DFT results

Within HSE06, MgCl2 (Pnma) is found to have a theoretical electronic band gap of 6.61 eV. In experiments on MgCl2 (R-3m), the band gap is 9.2 eV.
Within r2SCAN, Al4P2S3 (Cc) is found to have a theoretical electronic band gap of 2.35 eV.
MgAgF5 (C2/c) was studied in HSE06, where its theoretical electronic band gap equals 3.26 eV.
Within r2SCAN+rVV10, ScBiO2Br2 (Pmma) is found to have a theoretical electronic band gap of 3.15 eV.
Within r2SCAN+U, chromium(II) fluoride (CrF2) (P21/c) is found to have a theoretical electronic band gap of 1.97 eV.
thorium titanate (ThTi2O6) (C2/m) (start: r²SCAN) was studied in GW (G0W0@r2SCAN), where its theoretical electronic band gap equals 4.94 eV.
Within DD-r2SCANH with spin-orbit coupling, rubidium hexabromostannate (Rb2SnBr6) (P-3m1) is found to have a theoretical electronic band gap of 3.50 eV.
Within HSE06, potassium germanium chloride (KGeCl3) (R3c) is found to have a theoretical electronic band gap of 4.17 eV.
Within HSE06, Pb2OF2 (P42/nmc) is found to have a theoretical electronic band gap of 3.84 eV.
Cd3Te2I2 (P-4m2) was studied in HSE06, where its theoretical electronic band gap equals 2.16 eV.
Within r2SCAN+U, MnNiTl2O6 (R3) is found to have a theoretical electronic band gap of 0.92 eV.
Within HSE06, silver orthoborate-II is found to have a theoretical electronic band gap of 1.84 eV.
Within HSE06 with spin-orbit coupling, ZnLi2SiTe4 (I-42m) is found to have a theoretical electronic band gap of 1.55 eV.
PuBr3-type neodymium bromide was studied in r2SCAN+rVV10 (remark: 4f levels left out), where its theoretical electronic band gap equals 3.00 eV.
Th3AgAsO5 (P4/nmm) was studied in HSE06, where its theoretical electronic band gap equals 0.95 eV.
cubic lithium zinc antimonide was studied in r2SCAN+rVV10, where its theoretical electronic band gap equals 0.85 eV.
LaGe (Pnma) was studied in r2SCAN+rVV10, where its theoretical electronic band gap equals 0.00 eV. Measurements on LaGe (Pnma) find a band gap of 0 eV (a metal, no gap).
Ba3Ge2C6H3 (P3m1) was studied in r2SCAN, where its theoretical electronic band gap equals 0.00 eV.
cubic strontium fluoride was studied in HSE06, where its theoretical electronic band gap equals 8.96 eV.
Within PBEsol, Tm4RuHg2Tl (P4/mmm) (remark: 4f levels left out) is found to have a theoretical electronic band gap of 0.00 eV.
lead bismuth oxyiodide (PbBiO2I) (I4mm) was studied in HSE06, where its theoretical electronic band gap equals 2.58 eV. When PbBiO2I (alloy, I4/mmm) is measured, the band gap is 2.39 eV (optical absorption edge).
BaK2SiTe4 (I-42m) was studied in HSE06, where its theoretical electronic band gap equals 1.81 eV.
Within HSE06, BiTlCs2F6 (I4/m) is found to have a theoretical electronic band gap of 4.24 eV.
Within HSE06, MgLi4P2 (R-3m) is found to have a theoretical electronic band gap of 1.33 eV.